rev-vdW-DF2 predicts that a sheet of Mo₂SSe₃ (uniaxial ε = +4% along the shortest lattice translation) (remark: doubtful) has an ionization energy of 5.36 eV. GGA-PBEsol gives MnZnS₂ (Cm) ((010) biaxial strain, ε = +1%) a largest spin moment on one atom of 4.008 μB, an energy relative to the unstrained cell of 1.268 meV/atom and a mean in-plane stress, positive in tension of 1.150 GPa. DFT-LDA gives ScInAl₂N₄ (I-4) (remark: doubtful) a hole mass (harmonic mean over directions) of 1.991 m_e. SevenNet-l3i5 (machine-learned potential) predicts that ScGa₃N₄ (Pm-3m) ((110) biaxial strain, ε = +1%) has an energy relative to the unstrained cell of 2.629 meV/atom and a mean in-plane stress, positive in tension of 4.022 GPa. GGA-PBEsol gives TiTaCo₂Al₈ (Imm2) ((001) biaxial strain, ε = +2%) a longest distance from Ti to its first shell of neighbours of 3.055 Å and a strain normal to the (001) plane of -1.607 %. GGA-PBE predicts that HfZr (P-6m2) has a formation energy of 0.00 eV per atom. GGA-PBEsol predicts that SnGe₂Se₃ (Cm) has a formation energy of -0.30 eV per atom. Experiment gives CuI (zincblende, F-43m) a band gap of 3.1 eV. GGA-PBE predicts that beta-CuI (P6₃mc) has a theoretical band gap of 1.21 eV. DFT-LDA predicts that PtGe₂ (Cmce) (at the lattice parameters of NiGe₂) has a density of states within about 0.4 eV of the Fermi level of 0.284 states/eV per atom. r²SCAN gives calcite-type GaBO₃ ((0001) biaxial strain, ε = +3%) an electron effective mass of 0.48 electron masses. Experiment gives WSe2 (P63/mmc) a band gap of 1.16 eV (single crystal, indirect, photocurrent spectroscopy). GW (G0W0 from PBE) gives 2H-WSe₂ a theoretical band gap of 1.16 eV. MACE-MPA-0 (machine-learned potential) predicts that InAlN₂ (Pna2₁) (under uniaxial strain of -1% in the [010] direction) has a volume of 12.9 Å³ per atom. GGA-PBEsol predicts that NbP (I4₁md) ((100) biaxial strain, ε = +1%) has a lowest optical phonon at the zone centre (negative if imaginary) of 181.4 cm⁻¹. mBJ gives PbCdSeTe (R3m) (at p = 6 GPa) (remark: doubtful: the k-points may have missed a band edge, or a crossing of bands) a theoretical band gap of 0.49 eV. PET-OMat-S (machine-learned potential) predicts that TaNbO4 (Cmmm) has a volume of 12.2 Å³ per atom. GGA-PBE predicts that Al3As3N8 (Pm) has a density of states within about 0.4 eV of the Fermi level of 0.044 states/eV per atom. DFT-LDA predicts that Ti3IrSi4 (Pm) (-3% uniaxial strain along [001]) has a density of states within about 0.2 eV of the Fermi level of 0.535 states/eV per atom, an energy relative to the unstrained cell of 5.527 meV/atom and a uniaxial stress, positive in tension of -4.279 GPa. GGA-PBEsol predicts that a sheet of HfPt₃Se₈ has an ionization energy of 5.24 eV. GGA-PBEsol gives cubic Rb₂S ((001) biaxial strain, ε = -1%) an energy relative to the unstrained cell of 0.973 meV/atom and a mean in-plane stress, positive in tension of -0.403 GPa. In experiments on BiSI (orthorhombic paraelectric, Pnma), the highest zone-centre phonon is 285 cm⁻¹ (film, Raman). r2SCAN+D4 gives demicheleite-(I) (BiSI) (Pnma) (+3% uniaxial strain along [010]) (remark: without LO-TO splitting) a highest zone-center phonon of 299 cm⁻¹. revPBE+D3(BJ) predicts that Zn₄SSeTe₂ (Pm) has a volume of 24.1 Å³ per atom. GGA-PBE predicts that Hf₂PtNiGe₂ (P-4m2) ((001) biaxial strain, ε = +2%) has a lattice constant a of 4.324 Å, a lattice constant c of 5.964 Å, a density of 11.26 g/cm³, a mean distance to the nearest neighbour of 2.599 Å, a shortest distance from Pt to its first shell of neighbours of 2.655 Å and a longest distance from Pt to its first shell of neighbours of 2.674 Å. GGA-PBE predicts that Ba2ZrSnO6 (P4/mmm) has an electron effective mass of 0.30 electron masses. AM05 predicts that rock-salt ZrN (Fm-3m) (+2.4% biaxial strain in the (001) plane) has a density of states within about 0.2 eV of the Fermi level of 0.338 states/eV per atom, a mean Fermi velocity of 9.887 10⁵ m/s, an energy relative to the unstrained cell of 25.10 meV/atom and a mean in-plane stress, positive in tension of 13.50 GPa. GGA-PBEsol gives Cr₃Ge (Pm-3m) ((111) biaxial strain, ε = -0.75%) a volume of 11.7 Å³ per atom. GGA-PBE predicts that Sr₂TiSnO₆ (I4/m) (under uniaxial strain of +3% in the [001] direction, other dimensions fixed) (remark: doubtful) has a hole mass (harmonic mean over directions) of 1.608 m_e. HSE06@PBE gives PtBrCl (Cc) a theoretical smallest direct gap of 2.611 eV. GGA-PBEsol predicts that NbVS₅ (Pmn2₁) (remark: doubtful) has an electron effective mass of 2.22 electron masses. As measured, unstrained CsPbF3 (Pm-3m) has a volume of 21.77 Å³/atom (diffraction). GGA-PBE predicts that cubic CsPbF₃ (under uniaxial strain of +1% in the [111] direction) has a volume of 23.2 Å³ per atom. In the lab, CoPt (P4/mmm) shows a net moment of 1.2 μB/atom. GGA-PBE predicts that L11 CoPt has a magnetic moment of 1.07 μB per atom. GGA-PBEsol gives cubic perovskite PbTiO₃ (remark: doubtful) an electron effective mass of 0.64 electron masses. revPBE predicts that D03 Fe₃Ga (ferromagnetic configuration) has a magnetic moment of 1.67 μB per atom.